Computed values

With rev-vdW-DF2, we obtain for rhombohedral Pt2Te3 in R-3m, #166 a volume of 24.2 Å³ per atom. Measurements on it find a volume of 23.54 Å³/atom (diffraction). With r²SCAN+rVV10, we obtain for tetragonal LiAlCl4 (lithium tetrachloroaluminate) in I-4, #82 a volume of 24.9 Å³ per atom. When LiAlCl4 (P21/c) is measured, the volume is 24.63 Å³/atom (diffraction). Calculations on hexagonal AlC2Sc2Ta in P63/mmc, #194 with r²SCAN yield a volume of 14.8 Å³ per atom. With r²SCAN, we obtain for trigonal Sr2N (strontium subnitride) in P-3m1, #164 a volume of 29.8 Å³ per atom. Calculations on monoclinic As3Ge4P5 in Cm, #8 with r²SCAN+rVV10 yield a volume of 23.5 Å³ per atom. With rev-vdW-DF2, we obtain for rhombohedral PbS4Sb2 in R-3m, #166 a volume of 25.0 Å³ per atom. Calculations on tetragonal Bi4Ti3O12 (bismuth titanate) in I4/mmm, #139 with r²SCAN yield a volume of 12.5 Å³ per atom. As measured, Bi4Ti3O12 (Fmmm) has a volume of 12.97 Å³/atom (diffraction). With r²SCAN, we obtain for tetragonal Be3Pt2Se5 in I-4m2, #119 a volume of 19.0 Å³ per atom. Calculations on tetragonal Al4CuLaSi2 in P4/mmm, #123 with r²SCAN yield a volume of 18.2 Å³ per atom. With r²SCAN, we obtain for hexagonal B4HLi3Zr in P-6m2, #187 a volume of 11.2 Å³ per atom. Calculations on Th7In9 in Amm2 with GGA-PBE yield a volume of 28.4 Å³ per atom. With r²SCAN+rVV10, we obtain for rhombohedral P2ScTi in R-3m, #166 a volume of 16.8 Å³ per atom. Calculations on tetragonal Ca2In3Mg in P4/mmm, #123 with r²SCAN yield a volume of 26.2 Å³ per atom. With r²SCAN, we obtain for Cs3Rh6Bi2As4 in I4/mmm a volume of 25.8 Å³ per atom. With GGA-PBE, we obtain for tetragonal K2PtCl4 (potassium tetrachloroplatinate) in P4/mmm, #123 a volume of 30.9 Å³ per atom. Experimentally, it has a volume of 29.23 Å³/atom (diffraction). Calculations on hexagonal AsBa3K3P2 in P-62m, #189 with r²SCAN yield a volume of 33.6 Å³ per atom.